DFT results

Q: What does LAK give for TaTiPt2 (P4/mmm, #123)?
A: The density of states within about 0.2 eV of the Fermi energy is 1.016 states/eV per atom and the average electron speed at the Fermi level is 4.419 10⁵ m/s.

Task: estimate the PBEsol result for Rb2TeCl4Br2 (I4/mmm).
Answer: formation energy per atom -1.3 eV/atom

Task: estimate the MACE-MPA-0 (machine-learned potential) result for Cr2InC (R3m, #160).
Answer: shear modulus (VRH average) 66.88 GPa, Hill-averaged Young's modulus 172.2 GPa, elastic modulus C11 226.8 GPa, elastic modulus C12 94.61 GPa, elastic modulus C13 72.15 GPa and elastic modulus C33 283.5 GPa

Task: estimate the PBEsol+D3(BJ)-ATM result for BaTiO3 (barium titanate) (Amm2, #38) (+3.6% shear strain between [001] and [010]) (remark: doubtful).
Answer: conduction-band effective mass 0.58 m_e
When unstrained BaTiO3 (P4mm) is measured, the electron mass is 6.5 m_e.

Task: estimate the PBEsol+SOC result for SrY3Mg4 (P4/mmm).
Answer: density of states within about 0.2 eV of the Fermi energy 1.219 states/eV per atom

Task: estimate the AM05 result for NbMo3CN3 (P3m1, #156) (+2.4% biaxial strain in the (0001) plane).
Answer: calculated energy band gap 0.0 eV

Q: What does PBEsol give for CsGeO6Cl (P312, #149)?
A: The conduction-band effective mass is 0.71 m_e.

Task: estimate the G0W0+BSE result for SO2 (Aea2).
Answer: electron–hole binding energy of the lowest direct excitonic state 4.112 eV, excitation energy of the lowest-lying bright excitonic state 3.534 eV and index of refraction n at a wavelength of 589 nm accounting for electron-hole attraction 1.516
Experiment gives SO2 (Aea2) a refractive index of 1.48 (film, at 670 nm, 85 K, two-angle laser interferometry).

Task: estimate the r2SCAN result for Föppl-structure lithium peroxide.
Answer: mean atomic volume 8 Å^3/atom
Experiment gives LiO (P63/mmc) a volume of 8.37 Å³/atom (diffraction).

Task: estimate the r2SCAN-L result for NbRu4Al3 (I4/mmm, #139) (remark: doubtful: it includes the strain energy of another functional's geometry).
Answer: formation energy per atom -0.7 eV/atom

Q: What does r2SCAN give for CdGa2GeAs4 (I-42m, #121) (on the lattice of CdGa2SnAs4)?
A: The calculated energy band gap is 0.0 eV.

Q: What does v2-sregTM give for Zr8NiPtGa2 (P422)?
A: The density of states within about 0.4 eV of the Fermi energy is 1.221 states/eV per atom.

Q: What does optB88-vdW give for ordered Ti0.5Hf0.5N (R-3m, #166) (at 4 GPa)?
A: The density of states within about 0.2 eV of the Fermi energy is 0.401 states/eV per atom and the average electron speed at the Fermi level is 6.244 10⁵ m/s.

Q: What does LDA give for CsPbCoH6 (Cm, #8) (remark: doubtful: it includes the strain energy of another functional's geometry)?
A: The formation energy per atom is -0.2 eV/atom.

Task: estimate the PET-MAD-S 1.6+D3(BJ) (machine-learned potential) result for Hg3Be5S7Se (P3m1, #156).
Answer: mean atomic volume 18 Å^3/atom

Q: What does r2SCAN give for GeSe2 (germanium diselenide) (P4_12_12, #92)?
A: The mean atomic volume is 28 Å^3/atom.

Task: estimate the GLLB-SC result for GaBPAs (R3m, #160) (+2.4% biaxial strain in the (0001) plane).
Answer: calculated energy band gap 1.4 eV

Q: What does HSE06 give for ordered ZrRhSb0.25As0.75 (P-43m, #215)?
A: The a-axis lattice constant is 6.103 angstrom, the D_calc is 8.203 g/cc, the average nearest-neighbour interatomic distance is 2.632 angstrom, the shortest Sb–X distance (X in the first shell) is 2.675 angstrom and the maximum distance from Sb to its first-shell neighbors is 2.675 angstrom.

Q: What does HISS give for C10H6Ga2F4N4 (C2/m, #12)?
A: The calculated energy band gap is 5.3 eV.

Task: estimate the HISS+SOC result for MAX-phase Ti2GaN (-0.8% uniaxial strain along [1-100]).
Answer: calculated energy band gap 0.0 eV

Q: What does r2SCAN give for TaMoRh8 (Cmmm, #65)?
A: The a-axis lattice constant is 3.854 angstrom, the cell parameter along the b axis is 19.22 angstrom, the unit cell dimension c is 3.855 angstrom, the D_calc is 12.79 g/cc, the average nearest-neighbour interatomic distance is 2.697 angstrom and the shortest Rh–X distance (X in the first shell) is 2.655 angstrom.

Task: estimate the rev-vdW-DF2 result for W3S4Se2 (P3m1).
Answer: mean atomic volume 19 Å^3/atom

Q: What does r2SCAN give for ordered AgInS0.5Te1.5 (C2, #5) (at 6 GPa)?
A: The mean atomic volume is 27 Å^3/atom.

Task: estimate the PBEsol result for Mg2InSbO6 (R3, #146) (-1% uniaxial strain along [0001]).
Answer: median optical transition energy 8.597 eV, E_strained − E_unstrained 0.797 meV atom⁻¹ and uniaxial tensile stress (negative in compression) -2.026 GPa